Calculated properties

DFT-PBEsol run on orthorhombic zirconium aluminum sulfide (Zr3AlS) (space group #63) finished: θ_D from elastic constants = 375.7 K
DFT (r2SCAN) run on rhombohedral RhBO3 (space group #167) finished: θ_D from elastic constants = 708.5 K
DFT-PBEsol run on orthorhombic Rh-Ru compound RhRu5 (space group #65) finished: θ_D from elastic constants = 571.1 K
DFT-PBEsol run on Fr2SnH6 (space group P-3m1) finished: θ_D from elastic constants = 171.4 K
DFT (r2SCAN) run on PtSi (space group P63/mmc) finished: θ_D from elastic constants = 306.8 K
DFT-PBEsol run on tetragonal Zr-Pd-In compound ZrPd2In (space group #123) finished: θ_D from elastic constants = 238.7 K; vs lab value: ZrPd2In (Heusler, Fm-3m): Debye temperature 236 K (ceramic, calorimetric, specific heat)
DFT (LDA) run on rhombohedral scandium indium sulfide (Sc2InS) (space group #166) finished: θ_D from elastic constants = 384.8 K
DFT-PBEsol run on trigonal ordered SrCd0.5Zn0.5OTe (space group #156) finished: θ_D from elastic constants = 236.8 K